AM05 gives BaCu2Ga (#166) a mean atomic volume of 22.0 Å³ per atom. HSE gives Sr2PbO4 (strontium orthoplumbate) (#139) a ΔH_f of -2.01 eV per atom. When Sr2PbO4 (Pbam) is measured, the formation enthalpy is -1565 kJ/mol (powder, 298.15 K, isoperibol solution calorimetry in 6M HCl).